Simulation summary

At the vdW-DF-cx level, ottemannite Sn2S3 shows a formation energy of -0.48 eV per atom. When Sn2S3 (Pnma) is measured, the formation enthalpy is -63 kcal/mol (298 K).

At the PBE+D3 level, KOH (P2_1/c) shows an atomic volume of 13.6 A^3/atom. In the lab, KOH (P21/c) shows a volume of 14.04 Å³/atom (diffraction).

According to HSE06+D3, NaCaB5O6(OH)6·5H2O (P-1) has a formation energy of -1.73 eV per atom.

According to revTPSS, C15 V2Zr has a lattice parameter along the a axis of 7.291 angstrom. In experiments on it, a = 7.438 Å (C15, X-ray diffraction).